How well do first-principles methods describe clinopyroxene-type LiVO3?

### Band gap
| source | value | notes |
|---|---|---|
| expt. | 3.1 eV | powder, 295 K, diffuse reflectance |
| TASK | 3.78 eV | calculated |
| QSGW | 6.54 eV | calculated |
| DFT-HSE06 | 4.65 eV | calculated |
| DFT-PBEsol | 3.04 eV | calculated |
| an optimally tuned hybrid | 5.41 eV | calculated |
| DD-r²SCANH | 5.90 eV | calculated |
| DFT-PBE | 3.06 eV | calculated |
| r²SCAN+U | 3.46 eV | calculated |
| GW (G0W0 from r²SCAN) | 5.46 eV | calculated |
| r²SCAN+rVV10 | 3.42 eV | calculated |
| DFT-r2SCAN | 3.42 eV | calculated |
| DD-RSH-CAM | 6.52 eV | calculated |

### Density
| source | value | notes |
|---|---|---|
| expt. | 3.0005 g/cm³ | monoclinic |
| expt. | 3.005 g/cm³ | single crystal, Archimedes |
| r²SCAN+rVV10 | 3.1 g/cm³ | calculated |
| r²SCAN+U | 3.03 g/cm³ | calculated |
| DFT-PBEsol | 3.03 g/cm³ | calculated |
| DFT-r2SCAN | 3.03 g/cm³ | calculated |